DFT results

KCuP2S6 (space group I4/mcm) | HSE06 hybrid DFT | calculated band gap 2.26 eV
SF8 (space group C2/c, monoclinic) | r2SCAN meta-GGA | calculated band gap 4.01 eV
(100) Al3Cu4Te7 surface (space group Imm2, orthorhombic) | RPBE | H adsorption energy (RPBE) 0.36 eV | *CO adsorption energy ΔE from RPBE -0.42 eV | DFT-RPBE adsorption energy of atomic hydrogen minus that of CO 0.78 eV
TiBiNaO4 (space group P2/c, monoclinic) | r²SCAN+rVV10 | ρ_calc 6.22 g/cm^3 | energy relative to competing phases 17 meV per atom | atomisation energy per atom 5.22 eV atom⁻¹
BeCN2 (space group I-4m2, tetragonal) | r2SCAN meta-GGA | volume 9.5 Å³ per atom
Be4AuCu (space group F-43m, cubic) | r2SCAN meta-GGA | magnetic moment 0.00 μ_B/atom
Al4Cu9Ba (space group I4/mcm, tetragonal) | r²SCAN, for its lowest face | E_surf 1.24 J/m² | workfunction ϕ 2.91 eV
Nb3Cu2O10 (space group Pbcn, orthorhombic) | r2SCAN meta-GGA (remark: the magnetic order is undecided) | energy gain of the FM state over the most stable alternative spin configuration 0.0 meV per magnetic atom
W3TeS5 (space group Cm, monoclinic) | DD-RSH-CAM with spin-orbit coupling | calculated band gap 1.04 eV
(112) Rh15OsAs8 surface (space group P-42m, tetragonal), slab: large | BEEF-vdW, on RPBE's structures | energy of adsorption Ead of hydrogen at the BEEF-vdW level -0.81 eV | energy of adsorption Ead of sulfur at the BEEF-vdW level -1.56 eV | hydrogen adsorption energy minus sulfur adsorption energy with the BEEF-vdW functional 0.74 eV
Na2ZnSi2P4 (space group P-4m2) | r²SCAN+rVV10 | volume 18.8 Å³ per atom
ordered Cd0.5Zn0.5SiP2 (space group Pc, monoclinic) | r2SCAN meta-GGA | ρ_calc 3.69 g/cm^3 | energy relative to competing phases 14 meV per atom | atomisation energy per atom 3.51 eV atom⁻¹
V4FeMn15N20 (space group P4/m, tetragonal) | r2SCAN meta-GGA | volume 9.1 Å³ per atom
Zr4SiB2N2 (space group P-6m2, hexagonal) | r2SCAN meta-GGA | magnetic moment 0.00 μ_B/atom
Ni6Zn2Ga3Al (space group P3m1) | r2SCAN meta-GGA | E_f -0.39 eV atom⁻¹
MgHf2N2Se2 (space group R-3m), (01-15) surface | r²SCAN+rVV10 | surface energy σ 0.92 J/m²
AlAsO4 (space group P3121) | G0W0@r²SCAN (with r²SCAN's spin-orbit coupling added) | calculated G0W0+SOC direct band gap 8.08 eV | calculated Eg,dir − Eg (G0W0+SOC) 0.08 eV
BaAl3Si (space group P4/mmm) | r2SCAN meta-GGA | volume 23.1 Å³ per atom
V2CSe2 (space group P-3m1, trigonal) | r2SCAN meta-GGA | volume 15.5 Å³ per atom
(10-1) Mo8IrSc7O32 surface (space group C2/m, monoclinic), on: cation | r²SCAN+U | cation-site CO adsorption energy -2.72 eV | cation-site H2O adsorption energy -1.52 eV | E_ads(CO) − E_ads(H2O) on a metal or metalloid ion -1.19 eV
PtSr2O3 (space group Pmm2, orthorhombic) | r²SCAN+rVV10 | magnetic moment 0.00 μ_B/atom
(210) NbSi surface (space group Pnma, orthorhombic), slab: large | learned potential, on a structure that it relaxed and DFT didn't | hydrogen adsorption energy predicted by a machine-learning interatomic potential on a structure optimised by the potential rather than by DFT 0.07 eV
WO8P2 (space group C2/m, monoclinic) | r²SCAN+rVV10 | volume 12.1 Å³ per atom
Bi10Se3 (space group R-3m, rhombohedral) | r²SCAN+rVV10 | E_f -0.16 eV atom⁻¹
FeB-type PtY (space group Pnma, orthorhombic) | GGA-PBEsol | magnetic moment 0.00 μ_B/atom
Pb4Mg2Nb3SbO20 (space group Cm) | HSE06 hybrid DFT | calculated band gap 1.36 eV
y-YPS | r²SCAN+rVV10 | magnetic moment 0.00 μ_B/atom
Al4AuAg5Si4O18 (space group I41/amd, tetragonal) | r2SCAN meta-GGA | calculated minimum direct band gap 1.07 eV
(110) Au2Os2TaTi2 surface (space group I4/mmm, tetragonal) | r2SCAN meta-GGA | surface energy σ 1.61 J/m²
AuCs3I2 (space group P4/mmm, tetragonal) | r²SCAN+rVV10 | volume 43.7 Å³ per atom
Na4Al3Ge3O14N (space group Cc, monoclinic) | HSE06 hybrid DFT | calculated band gap 4.92 eV
YNaCs2H6 (space group Fm-3m, cubic) | an estimate of Ce³⁺'s light (r²SCAN+U ΔSCF and a learned potential's force constants, scaled to measurement) | estimated Ce³⁺ 5d→4f emission energy 2.03 eV